DFT results

[GGA-PBE] Ga5PAs2Sb2 (R3m), at a pressure of 3 GPa: volume per atom = 24.3 Å³ per atom
[PET-OMat-S (machine-learned potential)] YHfFe4 (F-43m): volume per atom = 14.8 Å³ per atom
[MACE-MPA-0 (machine-learned potential)] β-LiAl (Fd-3m), -2% biaxial strain parallel to (111): volume per atom = 15.4 Å³ per atom
[PET-OMAD-S+D3(BJ) (machine-learned potential)] Sc3InN4 (C2/m), -1% biaxial strain parallel to (001): volume per atom = 11.1 Å³ per atom
[GGA-PBEsol] KLaRu2O6 (Amm2), +1.2% biaxial strain in the (001) plane: volume per atom = 12.1 Å³ per atom
[PET-OMat-S (machine-learned potential)] Sc6InN7 (R-3m): volume per atom = 11.7 Å³ per atom
[GGA-PBEsol] TaNb3N4 (Pmm2): volume per atom = 10.6 Å³ per atom
[rev-vdW-DF2] SbB2N3 (P3m1): volume per atom = 11.1 Å³ per atom
[GGA-PBE] In5AlN6 (P3m1), +0.75% biaxial strain parallel to (0001): volume per atom = 15.2 Å³ per atom
[MACE-MPA-0 (machine-learned potential)] Zn3HgTe4 (Amm2), ordered Imm2 structure: volume per atom = 31.5 Å³ per atom
[PET-OMat-S (machine-learned potential)] SiGe (P-3m1), +2.4% biaxial strain parallel to (0001): volume per atom = 22.9 Å³ per atom
[PET-MAD-S 1.6 (machine-learned potential)] Cs3Rb2Cl5 (P4/mmm): volume per atom = 33.5 Å³ per atom
[LDA] K3NaMnCl6 (R-3c), AFM stacking of FM (0001) layers: volume per atom = 23.5 Å³ per atom [observed: K3NaMnCl6 (R-3c): volume = 26.80 Å³/atom (diffraction)]
[MACE-MPA-0+D3(BJ) (machine-learned potential)] Ca2TiPtO6 (C2/m): volume per atom = 11.3 Å³ per atom
[PET-OMat-S (machine-learned potential)] A15 Nb3Ge, +1% biaxial strain parallel to (110): volume per atom = 17.5 Å³ per atom [observed: unstrained Nb3Ge (Pm-3n): volume = 17.25 Å³/atom (diffraction)]
[r²SCAN] Ta2CN (P3m1): volume per atom = 13.5 Å³ per atom
[PET-OMat-S (machine-learned potential)] MoGeSi (P21/m), [100] axis strained uniaxially by +2%: volume per atom = 15.3 Å³ per atom
[GGA-PBEsol] GaBAs2 (R3m): volume per atom = 17.9 Å³ per atom
[SevenNet-0 (machine-learned potential)] KLaHf2O6 (Pmm2): volume per atom = 14.1 Å³ per atom
[CHGNet 0.3.0 (machine-learned potential)] Be2RuPt (P4/mmm), at a pressure of 8 GPa: volume per atom = 10.8 Å³ per atom
[PET-OMat-S (machine-learned potential)] MnFeGaAs (P21): volume per atom = 13.3 Å³ per atom
[GGA-PBE] CdSn3S3Te (Pmm2): volume per atom = 26.5 Å³ per atom
[r²SCAN] wurtzite GaN (P63mc), +2% biaxial strain parallel to (0001): volume per atom = 11.7 Å³ per atom [observed: unstrained GaN (P63mc): volume = 11.52 Å³/atom (diffraction)]
[r²SCAN] CsRbPdIBr5 (Imm2): volume per atom = 34.8 Å³ per atom
[PET-OMat-S (machine-learned potential)] Li2TaSbO6 (P4/m): volume per atom = 11.5 Å³ per atom
[GGA-PBEsol] ScGa2AlN4 (P-42m), -0.5% biaxial strain parallel to (001): volume per atom = 11.8 Å³ per atom
[GGA-PBE] Sn3Zn3As4 (P-42m): volume per atom = 26.6 Å³ per atom
[r²SCAN] clausthalite (PbSe), -2% biaxial strain parallel to (001): volume per atom = 28.3 Å³ per atom [observed: unstrained PbSe (Fm-3m): volume = 28.67 Å³/atom (298 K, diffraction)]
[SevenNet-l3i5 (machine-learned potential)] Cd2Zn2S3Se (Cm): volume per atom = 24.1 Å³ per atom
[PET-OMat-S (machine-learned potential)] TaGeSi (I4mm), [110] axis strained uniaxially by +1%: volume per atom = 15.7 Å³ per atom
[GGA-PBEsol] HfZrSe2Te2 (P2/m): volume per atom = 26.8 Å³ per atom
[GGA-PBE] HfZrO4 (P21/m): volume per atom = 11.4 Å³ per atom